Simulation summary

ScAlSb2 in P4/mmm was studied in SevenNet-l3i5 (machine-learned potential), where its bulk elastic modulus equals 53 GPa.
Within MACE-MPA-0 (machine-learned potential), face-centered cubic iridium is found to have a bulk elastic modulus of 447 GPa. In experiments on it, the bulk modulus is 383 GPa (fcc, powder, 300 K, diamond-anvil cell x-ray diffraction).
Within PET-OMat-S (machine-learned potential), Mg3HgS2Se2 in Pmm2 is found to have a bulk elastic modulus of 48 GPa.
Within GFN1-xTB (tight binding), SnSi5C2Ge4 in Cm is found to have a bulk elastic modulus of 92 GPa.
TaSiC2 in P63mc was studied in PET-OMAD-S (machine-learned potential), where its bulk elastic modulus equals 204 GPa.
wurtzite GaBi in P63mc was studied in revPBE, where its bulk elastic modulus equals 34 GPa.
BaCaNb2O6 in P4/mmm was studied in SevenNet-l3i5 (machine-learned potential), where its bulk elastic modulus equals 168 GPa.
InTlNSb in P3m1 was studied in PET-OMat-S (machine-learned potential), where its bulk elastic modulus equals 40 GPa.
Within DFT-PBE, face-centered cubic palladium is found to have a bulk elastic modulus of 171 GPa. Measurements on it find a bulk modulus of 180.8 GPa (fcc).
Within DFT (LDA), AuBe in Pm-3m is found to have a bulk elastic modulus of 179 GPa.
Within DFT-PBEsol, AuGaAl in F-43m is found to have a bulk elastic modulus of 105 GPa.
Fe4Ni in R-3m was studied in MACE-MPA-0 (machine-learned potential), where its bulk elastic modulus equals 170 GPa. Measurements on Fe0.8Ni0.2 (alloy, ε (hcp), P63/mmc) find a bulk modulus of 171.8 GPa (high-pressure phase, extrapolated to zero pressure, diamond-anvil XRD).
Within DFT-PBEsol, InAlPSb in R3m is found to have a bulk elastic modulus of 59 GPa.
Within PET-OMat-S+D3(BJ) (machine-learned potential), CdHgI4 in P-4m2 is found to have a bulk elastic modulus of 14 GPa.
Cd5ZnS3Se3 in P3m1 was studied in MACE-MPA-0 (machine-learned potential), where its bulk elastic modulus equals 47 GPa.
Within PET-OMAD-S (machine-learned potential), IrRhPt6 in P-6m2 is found to have a bulk elastic modulus of 284 GPa.